Compound; Symmetry; Functional; Average volume per atom [Å³/atom]; measured
Cl6HfTe4; No. 2; rev-vdW-DF2; 30.5; volume = 30.88 Å³/atom (diffraction)
Hg2Mg; No. 139; r2SCAN meta-GGA; 21.7; volume = 21.60 Å³/atom (diffraction)
La5O13Si3; No. 176; r²SCAN0; 14.1; -
L10 AgSbTe2; -; r²SCAN+rVV10; 27.7; volume = 27.91 Å³/atom (293 K, diffraction)
PtSr3Zn3; No. 12; r2SCAN meta-GGA; 27.2; -
HfTaC2; R-3m; r2SCAN meta-GGA; 11.7; -
CTa2; No. 60; r2SCAN meta-GGA; 13.8; CTa2 (P-3m1): volume = 13.77 Å³/atom (293 K, diffraction)
LiScO2; I41/amd; r2SCAN meta-GGA; 10.1; -
chalcopyrite P2SnZn; No. 122; r²SCAN+rVV10; 22.4; -
Fe14CoAl; Cmmm; r2SCAN meta-GGA; 11.7; -
Cu2KSe2; No. 139; r2SCAN meta-GGA; 21.4; Cu2KSe2 (Fmmm): volume = 21.91 Å³/atom (diffraction)
O6Pa2Sr; No. 164; rev-vdW-DF2; 14.0; -
Fe6GeV; No. 123; r2SCAN meta-GGA; 12.0; -
Fe3Pd5; No. 65; r2SCAN meta-GGA; 14.1; -
Zr2Be2Tl; Cmmm; r2SCAN meta-GGA; 17.0; -
Br6IrMn; No. 148; r2SCAN meta-GGA; 25.7; -
Ba5YO6; C2/m; r2SCAN meta-GGA; 19.6; -
GaMg3; No. 221; r2SCAN meta-GGA; 20.0; -
Au4Bi4Cs; No. 137; r²SCAN+rVV10; 28.2; -
Ga16Ru7Zr6; No. 225; r2SCAN meta-GGA; 16.1; -
In2GaSn; P4/mmm; r²SCAN+rVV10; 24.2; -
Cs6HfS4; No. 186; r²SCAN+rVV10; 40.1; -
Gd2PtRu; No. 123; r²SCAN+rVV10; 20.5; -
CrPtAl; P63/mmc; r2SCAN meta-GGA; 14.7; -
BeCd3Te4; No. 215; HSE06 hybrid DFT; 31.7; -
ilmenite-type GeO3Zn; -; rev-vdW-DF2; 10.1; -
Hg2MgTe3; No. 9; r2SCAN meta-GGA; 34.9; -
HgTeO4; P2/c; HSEsol; 14.0; -
AlAsO3; No. 148; r2SCAN meta-GGA; 13.1; -
Ba3HfNb4O15; P4bm; r²SCANh; 14.1; -
B6Ge2Ni21; No. 225; r2SCAN meta-GGA; 9.6; -
Se4Sr2Zr; No. 55; r²SCAN+rVV10; 28.1; -